Crystal	Symmetry	Case	Theory	Result	observed
LiCu2P2	I4/mmm	-	DFT-PBE	lattice parameter along the a axis 3.898 angstrom; unit-cell edge length c 9.521 angstrom; mass density 4.500 g cm⁻³; nearest-neighbor distance averaged over all atoms 2.392 angstrom; d_min(Cu–first shell) 2.344 angstrom; d_max from Cu to its first coordination shell 2.344 angstrom	a = 3.887, c = 9.55 Å (diffraction)
Sn5SiGe6	P3m1	(11-20) biaxial strain, ε = +1%	DFT-PBEsol	lattice parameter along the a axis 4.247 angstrom; unit-cell edge length c 21.38 angstrom; mass density 5.307 g cm⁻³; nearest-neighbor distance averaged over all atoms 2.563 angstrom; d_min(Si–first shell) 2.536 angstrom; d_max from Si to its first coordination shell 2.606 angstrom	-